Calculated properties

1. TiTcO4 [C2/m]: DFT (r2SCAN) mean atomic volume 10.7 Å³/atom
2. NiW₂O₆ [P4₂/mnm, #136]: r²SCAN+U mean atomic volume 10.8 Å³/atom
3. GeSi₂O₂ [P4₂/mcm, #132]: DFT (r2SCAN) mean atomic volume 17.7 Å³/atom
4. tantalum arsenide (TaAs) [I4₁md, #109]: DFT (r2SCAN) mean atomic volume 17.3 Å³/atom
5. YCoHfN3 [R3m]: DFT (r2SCAN) mean atomic volume 12.5 Å³/atom
6. Ba₂VO₄ [P2₁/c, #14]: r²SCAN+U mean atomic volume 17.3 Å³/atom
7. SnBi [Fm-3m, #225]: r²SCAN+rVV10 mean atomic volume 30.9 Å³/atom
8. La₃LuO₆ [P2₁/c, #14]: DFT (r2SCAN) mean atomic volume 15.9 Å³/atom
9. cuprous sulfide (Cu₂S) [Cmcm, #63], no spin: r²SCAN+rVV10 mean atomic volume 15.8 Å³/atom [observed: Cu2S (P43212): volume 15.02 Å³/atom (diffraction)]
10. Eu₃Cu₂Se₄ [Pnnm, #58]: DFT (r2SCAN) mean atomic volume 25.0 Å³/atom
11. La₂AlWN₅ [P4₂/mbc, #135]: DFT (r2SCAN) mean atomic volume 13.3 Å³/atom
12. CuGaP [P3m1]: r²SCAN+rVV10 mean atomic volume 17.3 Å³/atom
13. V2OI2 [I4/mmm]: r²SCAN+rVV10 mean atomic volume 23.3 Å³/atom
14. ZrNbMoN₅ [P4mm, #99]: DFT (r2SCAN) mean atomic volume 13.7 Å³/atom
15. CaMg3Nb5 [P4mm]: DFT (r2SCAN) mean atomic volume 21.8 Å³/atom
16. Hf₆Ge [C2/m, #12]: DFT (r2SCAN) mean atomic volume 21.0 Å³/atom
17. Cr₅Nb₂W₂O₁₈ [P4₂nm, #102]: r²SCAN+U mean atomic volume 10.7 Å³/atom
18. K₂Ba₂SCl₄ [Cm, #8]: DFT (r2SCAN) mean atomic volume 31.6 Å³/atom
19. Bi₂Al₄O₈(O₂) [Pbam, #55]: r²SCAN+rVV10 mean atomic volume 11.2 Å³/atom
20. In₅As₄P [C2, #5]: r²SCAN+rVV10 mean atomic volume 27.6 Å³/atom
21. Zn₄SbSe₂Br [I-42m, #121]: r²SCANh mean atomic volume 25.4 Å³/atom
22. TaRh₆Sb [Pmma, #51]: DFT (r2SCAN) mean atomic volume 14.8 Å³/atom
23. GeIrF8 [P-1]: r²SCAN+rVV10 mean atomic volume 11.8 Å³/atom
24. CoSbO2(PO4) [P21/c]: r²SCAN+U+rVV10 mean atomic volume 11.1 Å³/atom
25. BiSbF [P-1, #2]: r²SCAN+rVV10 mean atomic volume 24.9 Å³/atom
26. MnGe₂O₆ [P4₂/mnm, #136]: DFT (r2SCAN) mean atomic volume 9.3 Å³/atom
27. NiTiSiO₅ [Pnma, #62]: r²SCAN+U mean atomic volume 11.1 Å³/atom
28. TiNb₂Fe₄Al [P4/mmm, #123]: DFT (PBEsol) mean atomic volume 12.9 Å³/atom
29. Au4MoTe4 [P1]: r²SCAN+rVV10 mean atomic volume 23.7 Å³/atom
30. titanium(IV) nitride (Ti₃N₄) [Fd-3m, #227]: DFT (r2SCAN) mean atomic volume 10.8 Å³/atom
31. o-hafnium dioxide [Pca2₁, #29]: DFT (r2SCAN) mean atomic volume 11.1 Å³/atom [observed: HfO2 (P21/c): volume 11.53 Å³/atom (diffraction)]
32. In2WN4 [P4122]: DFT (r2SCAN) mean atomic volume 13.1 Å³/atom